Simulation summary

We ran MS2 on CdI2-type magnesium iodide in No. 164 and found that its computed minimum vertical gap between the valence and conduction bands is 4.59 eV. We ran RPBE on fergusonite samarium niobate and found that its ΔHf is -3.0 eV per atom. Experimentally, Fe2TiO4 (Fd-3m) has a volume of 11.14 Å³/atom (diffraction). We ran PBE+U on inverse spinel iron orthotitanate in No. 74 and found that its volume per atom is 11 Å^3/atom. Experiment gives WSe2 (P63/mmc) a band gap of 1.2 eV (indirect). When 2H-WSe2 in P63/mmc (on the r2SCAN+rVV10 structure) is calculated with HSE06 with spin-orbit coupling, the computed Eg is 1.4 eV.